Calculated properties

AuRh (space group P$\bar{6}$m2) / GGA-PBEsol (remark: without LO-TO splitting) / highest-frequency Γ mode without LO–TO splitting: 205 1/cm
SeO$_2$ (space group Aea2) / RPA@r2SCAN / ΔE$_f$: -0.6 eV/atom [experiment: SeO2 (P42/mbc): formation enthalpy = -236.1 kJ/mol, or -0.8157 eV/atom (298 K)]
Sr8CoIrAu2 (space group I4/mmm) / r2SCAN+SOC (remark: doubtful: it includes the strain energy of another functional's geometry) / mixing energy relative to Sr$_4$IrAu and Sr$_4$CoAu in the P4/mmm structure: -5.061 meV/atom
CaLa$_2$Te$_3$ (space group P$\bar{3}$m1), [0001]–[1$\bar{1}$00] shear strain: +5.4% / HSE06 / calculated band gap: 0.0 eV
AlB2-type HfB2 (space group P6/mmm) / LDA / ΔE$_f$: -1.1 eV/atom [experiment: formation enthalpy = -80 kcal/mol (298 K)]
Nb$_2$MnRu (space group Fm$\bar{3}$m) / r²SCAN / average Fermi velocity: 3.619 10⁵ m/s
stannite Cu$_2$ZnGeSe$_4$ (space group I$\bar{4}$2m), biaxially strained by +2% in the (001) plane, cell otherwise fixed / HISS / calculated band gap: 1.3 eV [experiment: unstrained Cu2ZnGeSe4 (phase not stated): band gap = 1.57 eV (300 K, direct, average or recommended value)]
K$_2$CuIrH$_6$ (space group P$\bar{3}$m1), +1% equibiaxial strain in (0001) / PBEsol+SOC / strain energy per atom: 0.446 meV/atom / ⟨σ$_∥$⟩ (tension positive): 0.513 GPa
RuPt$_2$ (space group C2/m) / GGA-PBEsol / unit-cell edge length a: 3.852 Å / unit-cell parameter b: 3.852 Å / c-axis length: 6.150 Å / volumetric mass density: 18.82 g/cc / mean nearest-neighbour (NN) spacing: 2.686 Å / mean interatomic distance between ruthenium and its 12 nearest neighbouring atoms: 2.699 Å
CuSnO$_3$ (space group Pmma) / rVV10 (remark: doubtful: a reported test of magnetic order or of stability may not show what is said of it) / maximum phonon frequency at Γ (simulation cell): 573.0 1/cm
L12 Co$_3$Pt / PBEsol+DMFT / calculated band gap: 0.0 eV
SrCaO$_2$ (space group P$\bar{4}$m2) / GGA-PBEsol / relative permittivity ε$_r$ (electronic contribution, averaged over directions): 3.407 / n$_{avg}$ (long-wavelength limit, mean over directions): 1.846 / extraordinary minus ordinary refractive index: 0.004
Ce$_3$Ni$_2$O$_6$ (space group I4/mmm) / GGA-PBEsol / maximum site-projected spin moment: 0.529 μB
Ba$_2$LaPt$_3$Sn$_3$ (space group R32) / r²SCAN / volume per atom: 28 Å3/atom
Ni5Sn (space group Cmmm) / SevenNet-0 (machine-learned potential) / volume per atom: 12 Å3/atom
TaPt (space group P4/mmm) / LDA (remark: doubtful: it includes the strain energy of another functional's geometry) / ΔE$_f$: -0.7 eV/atom
Hf2Ti3N4 (space group P-3m1) / r2SCAN+SOC / density of states within about 0.2 eV of the Fermi energy: 0.419 states/eV per atom
TlNaCdSnS$_4$ (space group I$\bar{4}$) / r²SCAN / ΔE$_f$: -0.8 eV/atom
Sc$_3$Cu$_4$Si$_2$ (space group P$\bar{6}$2m), lattice fixed to that of Sc$_3$Zn$_4$Si$_2$ / r²SCAN / bulk resistivity at room temperature: 27 micro-ohm cm
cinnabar-type CdTe (space group P3$_1$21), -0.5% [1$\bar{1}$00] uniaxial strain / GGA-PBEsol (remark: without LO-TO splitting) / highest-frequency Γ mode without LO–TO splitting: 170 1/cm [experiment: unstrained CdTe (F-43m): highest zone-centre phonon = 141 cm⁻¹ (Raman scattering)]
Cs2MoF5 (space group P4/mmm) / DSH (remark: not the ground state) / calculated band gap: 7.2 eV
CdMgZnSSe$_2$ (space group Cc), -1.5% [010] uniaxial strain / r²SCAN / maximum first-shell bond length around zinc: 2.472 Å / mean ε$_{trans}$: 0.496 %
ReMo$_2$S$_3$Se$_2$Te (space group Cm) / rVV10 / bulk modulus B: 39 GPa
FrMnCl$_3$ (space group P6$_3$/mmc) / GGA-PBEsol (remark: not the ground state) / ΔE$_f$: -1.5 eV/atom
Sr$_2$Ru$_4$Ge$_2$AsP (space group Amm2), biaxially strained by +2% in the (100) plane, cell otherwise fixed / r²SCAN / mean nearest-neighbour (NN) spacing: 2.554 Å / shortest bond length from Ge to its first coordination sphere: 2.435 Å / maximum first-shell bond length around germanium: 2.445 Å
AlB2-type MnB$_2$ / MN15-L / density of states within about 0.4 eV of the Fermi energy: 0.097 states/eV per atom / maximum site-projected spin moment: 3.556 μB [experiment: ordered moment = 2.6 μB (for Mn, 77 K)]
CsAuC2 (space group P4/mmm) / GGA-PBEsol / ΔE$_f$: 0.3 eV/atom
Cu$_8$SF$_6$ (space group R$\bar{3}$) / PET-MAD-S 1.6 (machine-learned potential) / lowest optical phonon frequency at Γ (imaginary shown as negative): 56.05 1/cm
InTaO$_4$ (space group C2/m) / HSE06 / calculated band gap: 5.4 eV
YSc$_3$In$_2$N$_6$ (space group P3m1), +4.5% equibiaxial strain in (10$\bar{1}$0) / HSE06 / c-axis length: 16.59 Å / volumetric mass density: 5.702 g/cc / mean nearest-neighbour (NN) spacing: 2.263 Å / shortest bond length from Y to its first coordination sphere: 2.362 Å / maximum first-shell bond length around yttrium: 2.430 Å / strain along the (10$\bar{1}$0) plane normal: -2.239 %
Rh5Ni (space group P4/mmm) / HSE06 / density of states within about 0.2 eV of the Fermi energy: 0.842 states/eV per atom / isotropic shear modulus μ (Hill approximation): 160.7 GPa / VRH Young's modulus: 404.2 GPa / c$_{11}$: 506.2 GPa / c$_{12}$: 133.3 GPa / c$_{13}$: 202.0 GPa
Cs$_2$Cd$_2$SPo$_2$ (space group C2/m), +1% [001] uniaxial strain / GGA-PBEsol / volume per atom: 38 Å3/atom